Calculated properties

We ran DFT (r2SCAN) on monoclinic MoCsO3F [Cm, No. 8] and found that its calculated band gap is 2.77 eV.
We ran r2SCAN, averaged at 300 K on tetragonal Mn2Sr2SbAsF2 [P4mm, No. 99] and found that its mean hole mass is 0.49 mₑ.
When SrIn5Sn2 [I4/mmm] is calculated with DFT (PBEsol), the net moment is 0.00 μB/atom.
We ran r2SCAN+rVV10 on tetragonal LuOI [P4/nmm, No. 129] and found that its free path beyond which half of the heat is carried at 300 K by the Boltzmann equation in r2SCAN is 7.5 nm, its mean lattice thermal conductivity with one isotope of each element at 300 K by the Boltzmann equation in r2SCAN is 4.72 W/(m K), its share of the heat-carrying phonons' scattering that is by four-phonon collisions at 300 K by the Boltzmann equation in r2SCAN is 12 % and its lattice thermal conductivity in r2SCAN with dispersion forces at 300 K in the best direction is 6.8 W/(m K).
When orthorhombic TlSrSb [Pnma, No. 62] is calculated with r2SCAN+rVV10, the volume is 33.6 Å³/atom.
We ran DFT (r2SCAN) on cubic CaLi2Ge [Fm-3m, No. 225] and found that its density is 2.94 g/cm³, its energy above competing phases is 29 meV/atom and its cohesive energy is 2.77 eV/atom.
When RbTlSb2Te4 [R-3m] is calculated with r2SCAN+rVV10, the volume is 35.1 Å³/atom.
When hexagonal GaCsSiO4 [P6_3, No. 173] is calculated with hybrid DFT (HSE06), the volume is 16.6 Å³/atom.
We ran DFT (PBEsol) on fcc VH2 and found that its net moment is 0.00 μB/atom.
When cubic CuPdHf2 [Fm-3m, No. 225] is calculated with DFT (PBE), the density is 12.26 g/cm³, the energy above competing phases is 87 meV/atom, the cohesive energy is 5.35 eV/atom and the states at Fermi level is 1.06 per eV per atom.
When orthorhombic Zn4Se2I3Br [Pmm2, No. 25] is calculated with the Wannier-Mott model (on r2SCAN's masses and permittivity), the radius of the exciton by the Wannier-Mott model is 15.2 Å and the binding energy of the exciton by the Wannier-Mott model is 0.097 eV.
When orthorhombic Ca3GeSe4 [Pmn2_1, No. 31] is calculated with r2SCAN+rVV10, averaged at 300 K, the mean hole mass is 0.26 mₑ.
We ran derived from r2SCAN and from Eliashberg theory (on PBEsol's linear response) on cubic MoH2 [Fm-3m, No. 225] and found that its thermodynamic critical field at 0 K is 153 mT.
When cubic RuH [Fm-3m, No. 225] is calculated with DFT (r2SCAN), the net moment is 0.00 μB/atom.
When trigonal BaK2O2 [P-3m1, No. 164] is calculated with hybrid DFT (HSE06), the calculated least direct gap is 4.17 eV.
We ran DFT (r2SCAN) on Mg2Cd [I41/amd] and found that its density is 4.17 g/cm³, its energy above competing phases is 27 meV/atom, its cohesive energy is 1.56 eV/atom and its states at Fermi level is 0.35 per eV per atom.
When triclinic Cs2B4O7 [P-1, No. 2] is calculated with r2SCAN+rVV10, the net moment is 0.00 μB/atom.
We ran hybrid DFT (HSE06) on monoclinic VNaO3 [Cc, No. 9] and found that its calculated least direct gap is 3.61 eV. Experimentally, VNaO3 (C2/c) has a band gap of 3.1 eV (powder, 295 K, diffuse reflectance).
When NiAs-type MgTe [P63/mmc] (no spin) is calculated with DFT (r2SCAN), the calculated least direct gap is 2.72 eV. When MgTe (F-43m) is measured, the band gap is 3.67 eV (2 K).
When Ba2TiMoO6 [Fm-3m] is calculated with DFT (r2SCAN), the energy of formation is -3.02 eV/atom.
We ran Boltzmann equation in PET-MAD, on a structure that the potential relaxed and DFT didn't on orthorhombic BiBaRb [Pnma, No. 62] (temperature: 300) and found that its share of the lattice thermal conductivity that is tunnelling between modes at 300 K by the Boltzmann equation in a learned potential is 10 %, its share of the heat-carrying phonons' scattering that is by four-phonon collisions at 300 K by the Boltzmann equation in a learned potential is 14 % and its free path beyond which half of the heat is carried at 300 K by the Boltzmann equation in a learned potential is 12.8 nm.
When tetragonal Zn2GeS4 [I-4, No. 82] (temperature: 300, carriers: holes, doping: 19) is calculated with DFT (r2SCAN), the holes' deformation potential is 1.4 eV, the electronic permittivity, as AMSET was given it is 5.7, the static permittivity, as AMSET was given it is 8.8, the polar phonon's effective energy is 36 meV and the longitudinal modulus, as AMSET was given it is 92 GPa.
When CsNbO2F2 [Amm2] is calculated with DFT (r2SCAN), the volume is 17.3 Å³/atom.
When orthorhombic GeF2 [Ama2, No. 40] (NSP calculation) is calculated with DFT (r2SCAN), the density is 3.64 g/cm³ and the cohesive energy is 4.02 eV/atom. As measured, GeF2 (P212121) has a cohesive energy of 4.19 eV per atom (heats of formation). As measured, GeF2 (orthorhombic, P212121) has a density of 3.64 g/cm³ (298 K).
We ran DFT (r2SCAN) on BaCN2 [Pnnm] and found that its energy of formation is -0.94 eV/atom. Experiment gives BaCN2 (phase not stated) a formation enthalpy of -63.8 kcal/mol (298 K).
We ran r2SCAN+D4 on rhombohedral AgRhC2O6 [R-3c, No. 167] and found that its net moment is 0.00 μB/atom.
We ran r2SCAN+D4 on orthorhombic WLiSbO6 [Pbcn, No. 60] and found that its net moment is 0.00 μB/atom.
When orthorhombic Al3GaZn2Ti2 [Cmmm, No. 65] is calculated with phonons alone in r2SCAN, at 300 K, the mean free path of electrons at 300 K in r2SCAN is 20.5 nm.
When tetragonal HgI2 [I-42d, No. 122] is calculated with HSE06+D3, the volume is 38.3 Å³/atom. In the lab, HgI2 (P42/nmc) shows a volume of 39.67 Å³/atom (200 K, diffraction).
When trigonal SnInP [P3m1, No. 156] is calculated with DFT (r2SCAN), the volume is 28.9 Å³/atom.
When HfVSb [I4/mmm] (wavelength: 480, thickness: 10) is calculated with r2SCAN, for the best-conducting or the mean polarisation, the energy of the lowest plasmon for the best-conducting or the mean polarisation is 18.54 eV.
We ran DFT (r2SCAN) on tetragonal Tc2ReTi [I4/mmm, No. 139] and found that its volume is 14.6 Å³/atom.